First-principles data

Formula	Space group	Case	Method	Remark	Result	experiment
monoclinic Bi2S3O12	C2/c	Nb_S (site 1 of 2), on 1 of 6 sublattice sites	DFT-HSE06	doubtful: the run may have ended in a false, metastable or unconverged electronic or spin state	calculated widest gap near the Fermi level 5.378 eV; calculated gap between filled and empty levels 0.000 eV	-
triclinic ordered InP0.5As0.5	P1	Va_In^× (site 4 of 4), 32-atom supercell	optB88-vdW	-	calculated widest gap near the Fermi level 0.212 eV; calculated gap between filled and empty levels 0.000 eV	-
Ga3Al4P6As	R3m	neutral Al-on-Ga antisite (next to 1 As and 3 P), 42-atom cell	DFT-HSE06	-	calculated widest gap near the Fermi level 1.835 eV; calculated gap between filled and empty levels 1.835 eV	-
tetragonal ordered Ga0.2Al0.8N	I4/m	-	DFT-PBEsol	-	calculated widest gap near the Fermi level 3.289 eV; calculated gap between filled and empty levels 3.289 eV	-
rhombohedral ordered AlP0.125As0.875	R3	-	B3PW91	-	calculated widest gap near the Fermi level 1.519 eV; calculated gap between filled and empty levels 1.519 eV	-
NiAs-type MgTe	-	Ge_Te, 2.78% Ge-doped	DD-RSH-CAM	doubtful: the cells may be in different spin or electronic states, so their differences needn't come from the stated change	calculated widest gap near the Fermi level 0.560 eV; calculated gap between filled and empty levels 0.560 eV	undoped MgTe (zincblende, F-43m): band gap = 3.4 eV (direct, low temperature)
Mg3Zn5Se4Te4	Pm	-	DFT-HSE06	-	calculated widest gap near the Fermi level 2.008 eV; calculated gap between filled and empty levels 2.008 eV	-
FeVO4	Imma	F substituting for O (next to 1 V), 1 in 16	HISS	-	calculated widest gap near the Fermi level 3.567 eV; calculated gap between filled and empty levels 3.567 eV; net spin moment of the cell 1 μB; largest spin moment on one atom 4.234 μB	undoped FeVO4 (phase I, P-1): band gap = 2.1 eV
triclinic Pb6SSe2Te3	P1	-	mBEEF	-	calculated widest gap near the Fermi level 0.721 eV; calculated gap between filled and empty levels 0.721 eV	-
orthorhombic ordered In0.2Al0.8N	Imm2	Al_i^×, 50-atom supercell	r2SCAN+D3(BJ)-ATM	-	calculated widest gap near the Fermi level 1.904 eV; calculated gap between filled and empty levels 0.000 eV	In0.2Al0.8N (alloy, P63mc): band gap = 4.44 eV (film, in the basal plane, 300 K, spectroscopic ellipsometry)
trigonal ordered Hg0.25Zn0.75S0.5Se0.5	P3m1	-	B3LYP	-	calculated widest gap near the Fermi level 1.403 eV; calculated gap between filled and empty levels 1.403 eV	-
pyroxene-type BiGaO3	-	Zn_Bi, on 1 of 8 sublattice sites	DSH	-	calculated widest gap near the Fermi level 2.731 eV; calculated gap between filled and empty levels 0.914 eV; net spin moment of the cell 1 μB; largest spin moment on one atom 0.249 μB	-
trigonal PbSe	P-3m1	Se_Pb^×, 36-atom supercell	rSCAN	doubtful: the cell's symmetry or starting geometry may have kept it from a lower structure	calculated widest gap near the Fermi level 0.408 eV; calculated gap between filled and empty levels 0.000 eV	undoped PbSe (phase not stated): band gap = 0.27 eV (300 K, direct, at L point)
triclinic Pb7Se2Te5	P-1	Li_i^×, 28-atom supercell	DFT-HSE06	-	calculated widest gap near the Fermi level 0.879 eV; calculated gap between filled and empty levels 0.000 eV	-
ZnGePAs	Cc	Se substituting for P, 1 in 8	r2SCAN+D3(BJ)-ATM+SOC	-	calculated widest gap near the Fermi level 0.822 eV; calculated gap between filled and empty levels 0.000 eV	-
monoclinic Ca2AlNbO6	P21/c	-	DFT-HSE06	-	calculated widest gap near the Fermi level 5.099 eV; calculated gap between filled and empty levels 5.099 eV	-